Simulation summary

monoclinic Ge2BiSb3Te8 (space group Cm), P = 4 GPa by r2SCAN -> unit cell dimension a 26.13 angstrom, unit-cell edge length b 4.183 angstrom, c 7.306 angstrom, density ρ 7.270 g cm⁻³, mean NN distance 2.941 angstrom, min. Sb–1NN distance 2.964 angstrom
half-Heusler ErNiSb (space group F-43m) by PBEsol -> unit cell dimension a 6.257 angstrom, density ρ 9.428 g cm⁻³, mean NN distance 2.709 angstrom, min. Er–1NN distance 2.709 angstrom, longest Er–neighbour distance in the first coordination sphere 2.709 angstrom [experimental value: a = 6.247 Å (half-Heusler, MgAgAs type)]
rhombohedral Er14CrSn2As12 (space group R3) by PBE -> unit cell dimension a 12.20 angstrom, c 15.79 angstrom
W2MoReS8 (space group Pmm2), +1.5% biaxial strain in the (010) plane by PBE+D3(BJ) -> unit cell dimension a 3.194 angstrom, unit-cell edge length b 11.99 angstrom, c 5.538 angstrom, density ρ 7.095 g cm⁻³, mean NN distance 2.403 angstrom, min. S–1NN distance 2.378 angstrom
rhombohedral Cd5Hg3S7Se (space group R3m), +4.5% [0001] uniaxial strain by PBE -> unit cell dimension a 4.183 angstrom, c 86.79 angstrom, density ρ 5.558 g cm⁻³, mean NN distance 2.603 angstrom, min. S–1NN distance 2.589 angstrom, longest S–neighbour distance in the first coordination sphere 2.633 angstrom
hexagonal CuIn2GeO6 (space group P-6m2), (11-20) plane strained biaxially by -1.5% by LDA -> unit cell dimension a 3.391 angstrom, c 11.22 angstrom, density ρ 6.690 g cm⁻³, mean NN distance 1.903 angstrom, min. In–1NN distance 2.104 angstrom, longest In–neighbour distance in the first coordination sphere 2.355 angstrom
trigonal Zn2SSe (space group P3m1) by PBEsol -> unit cell dimension a 3.882 angstrom, c 12.76 angstrom, density ρ 4.824 g cm⁻³, mean NN distance 2.361 angstrom, minimum distance from Zn to any other atom 2.320 angstrom
trigonal Sr2ZrGeS6 (space group P-3m1), P = 4.5 GPa by PBEsol -> unit cell dimension a 6.463 angstrom, c 5.669 angstrom, density ρ 4.303 g cm⁻³, mean NN distance 2.540 angstrom, average Ge-site bond length (6 nearest neighbors) 2.382 angstrom
trigonal Ga3AlIn2N6 (space group P31m), +3% [1-100] uniaxial strain by r2SCAN -> unit cell dimension a 5.814 angstrom, c 5.298 angstrom, density ρ 6.010 g cm⁻³, mean NN distance 1.953 angstrom, min. Ga–1NN distance 1.940 angstrom, longest Ga–neighbour distance in the first coordination sphere 2.021 angstrom
Ta3RuCo2Si3 (space group Pmma) by PBE -> unit cell dimension a 11.20 angstrom, unit-cell edge length b 3.644 angstrom, c 6.228 angstrom
orthorhombic In2SeS (space group Pmn21) by PBE -> unit cell dimension a 4.081 angstrom, c 10.87 angstrom, density ρ 5.186 g cm⁻³, mean NN distance 2.585 angstrom
HfTa2Nb4N7 (space group Cm), -0.5% biaxial strain in the (001) plane by PBE -> unit cell dimension a 10.31 angstrom, unit-cell edge length b 3.088 angstrom, c 9.625 angstrom, density ρ 10.99 g cm⁻³, mean NN distance 2.181 angstrom, min. Ta–1NN distance 2.119 angstrom
monoclinic InGaAl2O6 (space group Cm) by PBEsol -> unit cell dimension a 12.44 angstrom, unit-cell edge length b 3.083 angstrom, c 5.838 angstrom, density ρ 5.083 g cm⁻³, mean NN distance 1.827 angstrom, conventional unit cell angle β 102.6 °
Zn2ZrTiO6 (space group R3) by PBE -> unit cell dimension a 5.278 angstrom, c 14.12 angstrom, density ρ 5.348 g cm⁻³, mean NN distance 1.981 angstrom
cubic BaSrZr2O6 (space group Fm-3m) by PBEsol -> unit cell dimension a 8.326 angstrom, density ρ 5.793 g cm⁻³, mean NN distance 2.254 angstrom, min. Ba–1NN distance 2.944 angstrom, longest Ba–neighbour distance in the first coordination sphere 2.944 angstrom
α-GeTe, (11-20) plane strained biaxially by +0.8% by PBEsol -> unit cell dimension a 4.184 angstrom, c 10.58 angstrom, density ρ 6.258 g cm⁻³, mean NN distance 2.826 angstrom, min. Ge–1NN distance 2.826 angstrom, longest Ge–neighbour distance in the first coordination sphere 3.171 angstrom [experimental value: unstrained GeTe (rhombohedral, R3m): a = 4.17, c = 10.71 Å; unstrained GeTe (rhombohedral, low-temperature, R3m): density 6.2 g/cm³ (experimental density)]
monoclinic Cs2Rb2Co2O5 (space group C2/c) by PBE+U -> unit cell dimension a 7.269 angstrom, unit-cell edge length b 18.14 angstrom, c 7.495 angstrom, conventional unit cell angle β 105.4 °
SnGe (space group Cm), +1% biaxial strain in the (001) plane by PBE -> unit cell dimension a 6.236 angstrom, unit-cell edge length b 5.672 angstrom, c 10.97 angstrom, density ρ 6.549 g cm⁻³, mean NN distance 2.776 angstrom, min. Ge–1NN distance 2.689 angstrom
hexagonal NiCu9 (space group P-6m2) by PBEsol -> unit cell dimension a 2.504 angstrom, c 20.70 angstrom, density ρ 9.318 g cm⁻³, mean NN distance 2.499 angstrom, min. Ni–1NN distance 2.489 angstrom, longest Ni–neighbour distance in the first coordination sphere 2.504 angstrom
Au9Ag2CuIn3 (space group P3m1) by PBE -> unit cell dimension a 4.616 angstrom, c 17.00 angstrom, density ρ 12.69 g cm⁻³, mean NN distance 2.742 angstrom
CeC3O6H3 (space group R3m), +1% biaxial strain in the (0001) plane by PBEsol -> unit cell dimension a 10.76 angstrom, c 4.015 angstrom, density ρ 3.407 g cm⁻³, mean NN distance 1.291 angstrom, min. C–1NN distance 1.113 angstrom, longest C–neighbour distance in the first coordination sphere 1.113 angstrom [experimental value: unstrained CeC3O6H3 (R3m): a = 10.706, c = 4.12 Å (296 K, diffraction)]
Zr8CN7 (space group C2/m), +3.6% uniaxial strain along [100] by PBE -> unit cell dimension a 21.16 angstrom, unit-cell edge length b 3.378 angstrom, c 5.604 angstrom, density ρ 6.994 g cm⁻³, mean NN distance 2.287 angstrom, min. Zr–1NN distance 2.283 angstrom
orthorhombic Ge3SiO8 (space group Cmmm) by PBE -> unit cell dimension a 6.237 angstrom, unit-cell edge length b 6.263 angstrom, c 5.713 angstrom, density ρ 5.565 g cm⁻³, mean NN distance 1.847 angstrom, min. O–1NN distance 1.799 angstrom
Sn4SSe2Te (space group Pmm2) by PBEsol -> unit cell dimension a 4.208 angstrom, unit-cell edge length b 6.009 angstrom, c 8.489 angstrom, density ρ 6.130 g cm⁻³, mean NN distance 2.890 angstrom, min. Sn–1NN distance 2.791 angstrom
2H-SiC (space group P63mc) by PBEsol -> unit cell dimension a 3.078 angstrom, c 5.051 angstrom, density ρ 3.214 g cm⁻³, mean NN distance 1.884 angstrom [experimental value: a = 3.081, c = 5.037 Å (2H, 300 K), density 3.2 g/cm³ (2H wurtzite, single crystal, X-ray density, X-ray diffraction)]
Pt5RuGe2Si (space group Pm), +2% biaxial strain in the (100) plane by PBE -> unit cell dimension a 6.261 angstrom, unit-cell edge length b 3.830 angstrom, c 6.597 angstrom, density ρ 14.79 g cm⁻³, mean NN distance 2.443 angstrom, min. Si–1NN distance 2.353 angstrom
Mn6IrNiN2 (space group P4/mmm), at 10 GPa by LDA -> unit cell dimension a 3.623 angstrom, c 7.234 angstrom, density ρ 10.64 g cm⁻³, mean NN distance 1.955 angstrom, min. Ni–1NN distance 2.560 angstrom, longest Ni–neighbour distance in the first coordination sphere 2.562 angstrom
trigonal CrMnSe2 (space group P-3m1), P = 10 GPa by PBE (remark: not the ground state) -> unit cell dimension a 3.648 angstrom, c 5.696 angstrom, density ρ 6.700 g cm⁻³, mean NN distance 2.531 angstrom, min. Cr–1NN distance 2.518 angstrom, longest Cr–neighbour distance in the first coordination sphere 2.848 angstrom
orthorhombic Y9Fe10Si10 (space group Immm) by PBE -> unit cell dimension a 5.265 angstrom, unit-cell edge length b 13.20 angstrom, c 13.96 angstrom
tetragonal PbSrTi2O6 (space group P4/mmm), P = 20 GPa by r2SCAN -> unit cell dimension a 5.394 angstrom, c 3.816 angstrom, density ρ 7.277 g cm⁻³, mean NN distance 2.064 angstrom, min. Sr–1NN distance 2.681 angstrom, longest Sr–neighbour distance in the first coordination sphere 2.697 angstrom
Al6P5As (space group P3m1), at 2 GPa by PBEsol -> unit cell dimension a 3.862 angstrom, c 18.91 angstrom, density ρ 2.663 g cm⁻³, mean NN distance 2.355 angstrom, min. P–1NN distance 2.349 angstrom, longest P–neighbour distance in the first coordination sphere 2.359 angstrom
trigonal WMo2CrN4 (space group P-3m1) by LDA -> unit cell dimension a 2.799 angstrom, c 10.96 angstrom, density ρ 10.81 g cm⁻³, mean NN distance 2.102 angstrom